DFT results

[r²SCAN] zinc blende GaP: volume = 20 Å³/atom; vs expt.: volume = 20.24 Å³/atom (diffraction)
[r²SCAN] Ca₂BiGaO₆ [R3]: volume = 12 Å³/atom
[r²SCAN+U] ZrTi₂O₆ [P1]: volume = 11 Å³/atom
[r²SCAN+rVV10] Pb2TeS [R-3m]: volume = 30 Å³/atom
[r²SCAN] ScTaC [Pmmn]: volume = 15 Å³/atom
[r²SCAN] ScIn(BO₃)₂ [R-3]: volume = 10 Å³/atom
[r²SCAN] SrRh₁₂B₆ [R-3m]: volume = 13 Å³/atom
[r²SCAN+U] V3MoO6 [R3]: volume = 11 Å³/atom
[r²SCAN] YZr₄O₉ [P1]: volume = 12 Å³/atom
[r²SCAN] MnGa₆ [P2₁/m]: volume = 18 Å³/atom
[r²SCAN] CaSi2O5 [P-1]: volume = 10 Å³/atom; vs expt.: CaSi2O5 (C2/c): volume = 10.00 Å³/atom (diffraction)
[r²SCAN] Pd₇Au₃ [C2/m]: volume = 16 Å³/atom
[r²SCAN+rVV10] Cd₂Pb₂As₃P [C2]: volume = 29 Å³/atom
[r²SCAN] CuAu-I GaAlAs₂: volume = 23 Å³/atom
[r²SCAN] B1 BaO: volume = 21 Å³/atom
[r²SCAN+rVV10] zinc-blende GaN [F-43m]: volume = 11 Å³/atom; vs expt.: GaN (P63mc): volume = 11.52 Å³/atom (diffraction)
[r²SCAN+rVV10] Cd2ZnTe2Se [Cmc21]: volume = 30 Å³/atom
[r²SCAN] TbFe₄Al₈ [I4/mmm]: volume = 15 Å³/atom
[r²SCAN+U] Co₂P₂O₇ [P2₁/c]: volume = 11 Å³/atom; vs expt.: volume = 10.99 Å³/atom (173 K, diffraction)
[r²SCAN+U] SrBiFeTiO₆ [R3]: volume = 12 Å³/atom
[r²SCAN] BaI₂·2H₂O [C2/c]: volume = 19 Å³/atom
[r²SCAN] Ti₃CO [C2/c]: volume = 12 Å³/atom
[r²SCAN] Ba2PtB10 [Pbam]: volume = 12 Å³/atom
[r²SCAN+U] MgBeTe₂ [I-42d]: volume = 28 Å³/atom